Computed values

Experiment gives unstrained SrTa2O6 (orthorhombic, Pnma) a band gap of 4.4 eV. PBE0 gives strontium metatantalate (C2/m) ((100) in-plane biaxial strain of +1.5%, no out-of-plane cell relaxation) a computed smallest direct gap of 6.441 eV.

As measured, unstrained As2O3 (phase not stated) has a band gap of 4.0 eV (approximate value). GLLB-SC gives As2O3 (R3m) (-1% uniaxial strain along [1-100]) a computed band gap of 5.40 eV.

SCAN+rVV10 gives the Nb-Ni-Pt compound Nb₂NiPt (P2/m) (biaxially strained by -0.75% in the (001) plane) a computed band gap of 0.00 eV.

WC predicts that CrZrN₂ (chromium zirconium nitride) (C2/m) (120° spin spiral) has a density of states within about 0.4 eV of the Fermi level of 0.475 states/eV per atom, a largest spin moment on one atom of 1.797 μB and an energy relative to the parallel start of 136.2 meV per Cr atom.

DFT-r2SCAN gives Cd₄BeS₅ (cadmium beryllium sulfide) (I4̄m2) (remark: without LO-TO splitting) a top optical phonon of 505 cm⁻¹.

DFT-r2SCAN gives CsLaSn₂O₆ (cesium lanthanum tin oxide) (P4/mmm) an energy of formation of -2.33 eV per atom.

r²SCAN+SOC predicts that VSi₄ (vanadium silicide) (Im3̄m) has a density of states within about 0.2 eV of the Fermi level of 0.479 states/eV per atom.

HSE06+D3 gives silicon diselenide (Ibam) (+0.75% [100] uniaxial strain) a computed smallest direct gap of 3.225 eV and a hole mass (harmonic mean over directions) of 1.441 m_e.

r²SCAN+D3(BJ) gives C₁₀F₂₂ (P1̄) a computed smallest direct gap of 6.276 eV.

DFT-r2SCAN gives the V-Pd-Au compound VPdAu (Pmmm) (+2% [001] uniaxial strain) a longest distance from Pd to its first shell of neighbours of 2.910 Å and a mean transverse strain of -0.646 %.

RS-DDH predicts that Sr2TaNO3 (Immm) (+3% biaxial strain in the (001) plane, other dimensions held) has a computed smallest direct gap of 1.922 eV.

DFT-PBEsol predicts that La₂FeHgO₆ (lanthanum iron mercury oxide) (R3̄) has a net moment of 0.20 μB per atom.

vdW-DF2 predicts that TiRuO4 (C2/m) has a density of states within about 0.4 eV of the Fermi level of 0.477 states/eV per atom, a spin polarisation near the Fermi level of -44.04 % and a largest spin moment on one atom of 1.322 μB.

HSE06+D3(BJ) predicts that Hf₂Zr₂NbS₁₀ (hafnium zirconium niobium sulfide) (P3m1) (under an applied pressure of 1.5 GPa) has a density of states within about 0.4 eV of the Fermi level of 0.128 states/eV per atom.

DFT-PBEsol gives the La-Mn-Al compound LaMnAl₆ (P4/mmm) (cell parameters taken from SrMnAl₆) a mean distance to the nearest neighbour of 2.632 Å and a mean distance from the La site to its 16 nearest neighbours of 3.432 Å.

r²SCAN+D3(BJ) gives C4HAs5 (P21/c) an energy of formation of 0.46 eV per atom.

When FePt (P4/mmm) is measured, the ordered moment is 2.8 μB (for Fe, by neutron diffraction, on a bulk sample). TM predicts that fct iron platinum (strained +4.5% in shear between [110] and [001]) has a density of states within about 0.2 eV of the Fermi level of 0.614 states/eV per atom, a mean Fermi velocity of 5.312 10⁵ m/s, a spin polarisation near the Fermi level of -39.07 %, a largest spin moment on one atom of 2.938 μB, an energy relative to the unstrained cell of 10.97 meV/atom and a shear stress of 5.779 GPa.

mBEEF predicts that In₃BN₃P (Cm) has a density of states within about 0.2 eV of the Fermi level of 0.037 states/eV per atom.

MACE-MPA-0 (machine-learned potential) predicts that ordered RhPdSb₀.₅As₀.₅ (P4mm) (-1% [110] uniaxial strain) has an energy relative to the unstrained cell of 0.717 meV/atom and a uniaxial stress, positive in tension of -1.379 GPa.

mBEEF gives Hf₂PtNiSi₂ (hafnium platinum nickel silicide) (R3m) an energy of formation of -0.95 eV per atom.

MACE-MPA-0 (machine-learned potential) predicts that the Y-Ti-Zn compound Y₅TiZn₆ (Immm) has a shear modulus (Hill average) of 24.52 GPa, a Young's modulus (Hill average) of 64.04 GPa, a Poisson's ratio (Hill average) of 0.306, a longitudinal speed of sound in a polycrystal of 3.932 km/s, a transverse speed of sound in a polycrystal of 2.080 km/s and an elastic Debye temperature of 248.5 K.

r²SCAN+rVV10 gives GeSc2S2Te2 (Imm2) (-0.75% uniaxial strain along [010]) an energy relative to the unstrained cell of 0.644 meV/atom and a uniaxial stress, positive in tension of -1.134 GPa.

HISS predicts that HfAu4Zn (C2/m) has a volume of 17.4 Å³ per atom.

DFT-HSE06 gives Pt₇Ge (platinum germanide) (Fm3̄m) (+2% [110] uniaxial strain) a density of states within about 0.2 eV of the Fermi level of 0.723 states/eV per atom.